Simulation summary

According to PBE, PbCa2F6 in #164 ((11-20) plane strained biaxially by +0.5%) has a cell length a of 4.024 Å, a unit-cell parameter c of 9.885 Å, a mass density of 4.832 g/cc, a mean nearest-neighbour (NN) spacing of 2.391 Å, a distance from lead to the closest atom in its first coordination shell of 2.523 Å and a longest Pb bond length in the first coordination shell of 2.644 Å.
At the r2SCAN level, Sc3GaCdZnO8 in #160 (remark: doubtful) shows a harmonic average of the effective mass of holes over crystal directions of 1.571 m0.
According to rigid-ion Morse (force field), quartz (SiO2) in #154 has a cell volume per atom of 12.7 Å^3/atom. Experiment gives it a volume of 12.55 Å³/atom (diffraction).
At the PET-OMAD-S (machine-learned potential) level, PtPdGe in #6 ((010) plane strained biaxially by -1.6%) shows a cell volume per atom of 14.9 Å^3/atom.
At the SCAN level, Ni2CaSi2 in #139 shows a cell volume per atom of 15.0 Å^3/atom.
At the PBEsol level, an atomically thin sheet of CuClBr (keeping the NiClBr lattice) shows a D(E) averaged from about 0.2 eV below to about 0.2 eV above EF of 1.109 states/eV per atom, a degree of spin polarisation around EF of -73.99 % and a maximum site-projected spin moment of 0.450 μ_B.
At the LDA level, Al6GaP7 in #160 shows an electron effective mass of 0.33 m0.
At the WC level, B2 AgLu shows a single-crystal elastic constant C44 of 51.07 GPa, a Poisson's ratio (Hill) of 0.320, an isotropic aggregate VP of 3.643 km s⁻¹, a vt (polycrystal) of 1.874 km s⁻¹ and a ΘD (elastic) of 225.1 K.